BiO2 (Pbcn) was studied in G0W0 with spin-orbit coupling, where its calculated band gap equals 2.49 eV. In experiments on BiO2 (C2/c), the optical gap is 2.0 eV (at an unstated temperature). The (01-11) surface of PdAu2 (P-3m1) was studied in r²SCAN, where its workfunction equals 5.27 eV. Within r2SCAN+U, CdSn4S8 (F-43m) is found to have a volume of 24.3 A^3/atom. Zr15Ni16Sn14Sb2 (Cm) was studied in r²SCAN, where its ΔH_f equals -0.70 eV per atom. IrSn10Mg6SbO30 (Cm, monoclinic) was studied in HSE06, where its magnetic moment per atom equals 0.00 μB/atom. 2H-Ge0.5Si0.5 was studied in HSE06, where its calculated E_g (direct) equals 1.06 eV, its bandgap calculated with spin–orbit coupling (SOC) equals 0.90 eV, its density equals 3.91 g/cc and its energy above the convex hull of competing phases equals 32 meV/atom. In experiments on Ge0.5Si0.5 (alloy, amorphous), the optical gap is 1.43 eV (film, hydrogenated a-Si,Ge:H, about 50 at.% Ge, magnetron sputtered, Tauc plot). Within r²SCAN, Ir2Y5O12 (C2/m, monoclinic) is found to have a magnetic moment per atom of 0.00 μB/atom. The (110) surface of CuCd2GaTe4 (I-42m) was studied in r2SCAN+rVV10, where its γ_surf equals 0.42 J/m².